Crystal, Symmetry, System, Functional, Remark, Result, experimental value
KMgBi, P4/nmm, -, DFT (r2SCAN), -, a-axis lattice constant 4.894 angstrom; c 8.400 angstrom, "a = 4.881, c = 8.377 Å (295 K, powder X-ray diffraction)"
Mg2HgZnS4, I-42m, -, DFT-PBEsol, -, elastic-constant Debye temperature TD 265.2 K, -
Ti5Se8, C2/m, "B_i^0 defect, 26-atom cell", DFT-PBEsol, -, electronic density of states near the Fermi level (within about 0.4 eV) 0.599 states/eV per atom, -
BaPtAuAs2, Cmme, "Sr_Ba defect, 1 in 6", DFT (r2SCAN), -, energy of substitution 0.16 eV, -
WMo3P6As2, Cm, "neutral As-on-Mo antisite (site 3 of 3), 36-atom cell, from the pure elements", DFT (r2SCAN), -, formation enthalpy 4.08 eV, -
AlInB4N2Sb4, Cm, -, DFT (r2SCAN), "doubtful: the average over energy may be far from the value at the Fermi level itself, and can even change the other way", electronic density of states near the Fermi level (within about 0.4 eV) 0.086 states/eV per atom, -
hexagonal WC, P-6m2, "Ru_W defect, 1 in 18", r²SCAN+D3(BJ)-ATM+SOC, doubtful: it includes the strain energy of another functional's geometry, energy of substitution 1.27 eV, -
Cd2HgTe3, P-4m2, "V_Cd^0 defect (site 2 of 3), 24-atom cell, from the pure elements", DFT (r2SCAN), -, formation enthalpy 2.72 eV, -
Pb2HfZrO6, R-3, -, hybrid DFT (HSE06), doubtful: the cell and its end members may not have kept one structure, alloy formation enthalpy from the R-3c parent compounds PbZrO3 and PbHfO3 0.058 meV/atom, -
CaCuAl, I4/mmm, "neutral Ca vacancy, 30-atom cell", DFT-PBEsol, -, electronic density of states near the Fermi level (within about 0.4 eV) 0.440 states/eV per atom, -
La2YIrO7, Ama2, -, hybrid DFT (HSE06), doubtful, calculated band gap 0.79 eV, -
Ti5Sn3, P63/mcm, "Cd substituting for Sn, 1 in 12", DFT (LDA), doubtful: it includes the strain energy of another functional's geometry, energy of substitution 1.37 eV, -
NaAgTeI6, R3, -, rVV10, -, calculated band gap 1.30 eV, -
FeCo5Ga4(110) surface, P4/mmm, 6.0 Å film, DFT-PBEsol, -, work function φ 4.93 eV, -
Li2MnTeO6, C2, "V_O^0 defect (site 2 of 3), 30-atom cell, from the pure elements", DFT (r2SCAN), -, formation enthalpy 2.67 eV, -
SrAu2SiSe4, I222, -, hybrid DFT (HSE06), -, volume per atom 27.4 Å3/atom, -
RuCoGaGe, F-43m, "(110) surface, 4.2 Å film", AM05, -, work function φ 4.60 eV, -
La3RhNi2Sn3, P-62m, -, hybrid DFT (HSE06), -, electronic density of states near the Fermi level (within about 0.2 eV) 0.293 states/eV per atom, -
Cd2Ir2Al3Sn, Cm, -, DFT (r2SCAN), -, calculated band gap 0.00 eV, -
La2Pt6Pd2P, Cm, "La_i^0 defect, 33-atom cell, from the pure elements", hybrid DFT (HSE06), doubtful: it includes the strain energy of another functional's geometry, formation enthalpy 1.47 eV, -
ScSbSe2Te, Cm, -, r²SCAN+rVV10, -, calculated Eg^dir 0.619 eV, -
MgAuIn, -, "(110) film, about 9 Å thick, with Hg for the outermost Au", PBEsol+D3(BJ), -, work function φ 4.16 eV, -
RbGaSbH, P3m1, "Bi_Sb defect, 1 in 9", HISS, -, calculated largest Eg near the Fermi energy 1.592 eV; calculated occupied-unoccupied gap 1.592 eV, -
Nb2V3Mo2, R-3m, -, DFT-PBEsol, -, volume per atom 14.9 Å3/atom, -